First-principles data

According to r²SCAN+rVV10, the (10-10) face of AlZnNi4Hf2 in #164 (10.5 Å film) has a calculated band gap of 0.00 eV.
According to vdW-DF2, GaRh3Sc2 in #164 has a calculated band gap of 0.00 eV.
At the HSE06 level, Hf4K3CsTe8 in #160 shows a calculated band gap of 0.00 eV.
At the r2SCAN level, Sn4Ga6PdCuCa6 in #189 shows a calculated band gap of 0.00 eV.
According to r2SCAN, the (110) face of Pt4Mo5 in #139 (17.7 Å film) has a calculated band gap of 0.00 eV.
Experimentally, bulk AgGaS2 (chalcopyrite, I-42d) has a band gap of 2.64 eV (298 K, direct). At the MGGAC level, the (100) face of silver gallium sulfide in #31 (7.8 Å film) shows a calculated band gap of 2.21 eV.
At the r2SCAN level, the (010) face of VTiNb2O8 in #44 (10.0 Å film) (remark: doubtful: a label or description may not fit the structure that was computed) shows a calculated band gap of 0.00 eV.
According to HSE06, InRbP in #12 has a calculated band gap of 1.11 eV.
At the r2SCAN level, SnAu6In2Sb in #25 shows a calculated band gap of 0.00 eV.
According to HSE06, the (100) face of NiCoBaP2 in #119 (5.7 Å film) has a calculated band gap of 0.00 eV.
According to optB88-vdW, the (110) face of RuWTa4 in #123 (6.8 Å film) has a calculated band gap of 0.00 eV.
Experimentally, bulk KBiS2 (R-3m) has a band gap of 1.55 eV (powder, diffuse reflectance). According to HSE06, the (10-10) surface of KBiS2 in P-3m1 (7.0 Å film) has a calculated band gap of 2.48 eV.
According to HSE12, titanium orthosilicate in #186 has a calculated band gap of 6.47 eV.
In the lab, bulk CaZnOS (P63mc) shows a band gap of 3.7 eV (experimental value quoted from Sambrook et al. 2007). According to r2SCAN, the (11-20) face of calcium zinc oxysulfide in #186 (5.6 Å film) has a calculated band gap of 3.14 eV.
According to HSE06, GaAlLi2Se4 in #5 has a calculated band gap of 3.60 eV.
At the HSE06 level, a thin film exposing the (11-20) face of InZr2N (about 10 Å thick (on the ordered crystal's own axes), with Bi for the outermost In) shows a calculated band gap of 0.00 eV.
At the HSE06 level, the (11-20) face of SnCdPbS3 in #156 (6.0 Å film) shows a calculated band gap of 1.10 eV.
According to HSEsol, AgYCaS3 in #11 has a calculated band gap of 1.89 eV.
According to HSE06, Ti3SnC in P4/mbm has a calculated band gap of 0.00 eV.
According to mBEEF, the (100) face of MgBa5 in #12 (13.6 Å film) has a calculated band gap of 0.00 eV.
At the HSE06 level, the (10-10) surface of TiNbGe in P-62m (5.9 Å film) shows a calculated band gap of 0.00 eV.
According to LDA, the (11-20) face of SnPbMgSe3 in #156 (10.3 Å film) has a calculated band gap of 0.68 eV.
At the HSE06 level, the (010) face of strontium tungstate in #13 (11.6 Å film) shows a calculated band gap of 5.42 eV.
According to HSEsol, a sheet of Pd2GeO6 in C2/m (1 layer) has a calculated band gap of 3.28 eV.
At the HSE06 level, Bi2SnBa2 in #36 shows a calculated band gap of 0.28 eV.
According to HSE06, the (100) face of Ga3CuBa in #107 (6.6 Å film) has a calculated band gap of 0.00 eV.
At the HSE06 level, Au2GeSb in #166 shows a calculated band gap of 0.00 eV.
At the HSE06 level, Cu6Pt in #2 shows a calculated band gap of 0.00 eV.
According to PBEsol, La2Pd5Pt3Al6 in Pm has a calculated band gap of 0.00 eV.
At the HSE12 level, the (111) face of RuMg2H6 in #225 (15.2 Å film) shows a calculated band gap of 4.95 eV.
Measurements on ZrS3 (P21/m) find a band gap of 2.0 eV (roughly, at an unstated temperature). According to r²SCAN+D3(BJ), zirconium trisulfide in #11 has a calculated band gap of 1.45 eV.
According to r²SCAN+SOC, AgAu4Pd4 in #139 has a calculated band gap of 0.00 eV.